crystal	space group	case	theory	remark	result	experiment
1T-titanium diselenide	-	-	r²SCAN+D4	-	volume 22.3 Å3/atom	volume 21.80 Å³/atom (diffraction)
Cs2FeCl5	P4/mmm	-	r²SCAN+rVV10	-	crystallographic density Dx 3.21 g/cm³; signed distance to the hull of all other phases (positive above) 30 meV per atom; cohesive energy of the solid 3.45 eV atom⁻¹	-
Cs3BO3	P-1	no spin	DFT (PBE)	-	calculated band gap Eg 1.74 eV	-
Ra2MnNbO6	I4/mmm	-	r²SCAN+U+rVV10	-	magnetization M 0.00 μB per atom	-
TlCrCl3	C2/c	-	r²SCAN+U	-	formation energy per atom -1.29 eV atom⁻¹	-
NaNbN2	I4_1/amd	-	r2SCAN meta-GGA	-	formation energy per atom -0.79 eV atom⁻¹	-
LaCd2	P6/mmm	-	r2SCAN meta-GGA	-	highest magnetic moment on any atom 0.15 μB; saturation magnetisation μ_0M_s 0.04 T; Fermi-level spin polarization magnitude 0.0 %; ferromagnetic stabilization energy relative to the lowest competing magnetic order 3 meV per magnetic atom	-
NaAlTe2	I-42d	-	a fit to the RPA's screening (on r²SCAN's bands)	-	range-separation parameter μ 1.08 Å⁻¹	-
KNiBr3	P6_3/mmc	-	r²SCAN+rVV10	-	calculated band gap Eg 2.01 eV	-
Fe4AlSi3	R3	-	DFT (PBEsol)	the magnetic order is undecided	magnetization M 0.09 μB per atom	-
Li2NiN	P6/mmm	-	DFT (PBEsol)	-	crystallographic density Dx 3.38 g/cm³; density of states at the Fermi energy 0.32 per eV per atom	-
La2CoMnO6	P21/c	-	r2SCAN meta-GGA	-	magnetization M 0.60 μB per atom	saturation moment per atom 0.568 μB (powder, 5 K, vibrating-sample magnetometry at 5 T)
Sr3LaN6	R3c	-	r2SCAN meta-GGA	the magnetic order is undecided	highest magnetic moment on any atom 0.25 μB; saturation magnetisation μ_0M_s 0.23 T; Fermi-level spin polarization magnitude 94 %; ferromagnetic stabilization energy relative to the lowest competing magnetic order 1 meV per magnetic atom	-
NiAu	P4/mmm	-	DFT (PBEsol)	-	crystallographic density Dx 15.54 g/cm³; density of states at the Fermi energy 1.53 per eV per atom	-
Sr2NiH5	Pmn2_1	-	a study of an altermagnet's splitting in HSE06 (with r²SCAN's k-mesh correction)	from a coarse k-mesh	HSE06-calculated average altermagnetic (AM) splitting of opposite-spin bands 0.049 eV	-
Ag4Cr5S10	C2/m	-	r²SCAN+rVV10	-	volume 17.2 Å3/atom	-
Ca9Si3Sb2	P-3m1	-	r2SCAN meta-GGA	-	volume 31.9 Å3/atom	-
RbMn4P3	P4/mmm	-	r²SCAN+rVV10	-	highest magnetic moment on any atom 3.71 μB; saturation magnetisation μ_0M_s 0.00 T; ferromagnetic stabilization energy relative to the lowest competing magnetic order -271.7 meV per magnetic atom	-
Cs2RbSbBr6	Fm-3m	-	HSEsol	-	volume 42.2 Å3/atom	-
BaSrLuTaO6	I-4	-	r2SCAN meta-GGA	-	formation energy per atom -3.47 eV atom⁻¹	-
S4N2 (tetrasulfur dinitride)	P4_2nm	-	r²SCAN+D4	-	calculated band gap Eg 1.50 eV	-
PbS2O7 (lead pyrosulfate)	P-1	-	HSE06 hybrid DFT	-	calculated Eg^dir 6.61 eV	-
YIr4B4	P4_2/nmc	-	r2SCAN meta-GGA	-	formation energy per atom -0.55 eV atom⁻¹	-
RaTiO3	R3m	-	r²SCANh	-	volume 13.8 Å3/atom	-